Within M05, Ga2MgO4 (space group Pnma) (applied [100]–[010] shear of +1.12%) is found to have a computed VBM–CBM gap of 5.7 eV.
Within DFT-PBEsol, OZn (space group R3m) (biaxially strained by -3% in the (10-10) plane) is found to have a volume of 12 Å^3/atom. In the lab, unstrained OZn (P63mc) shows a volume of 11.80 Å³/atom (diffraction).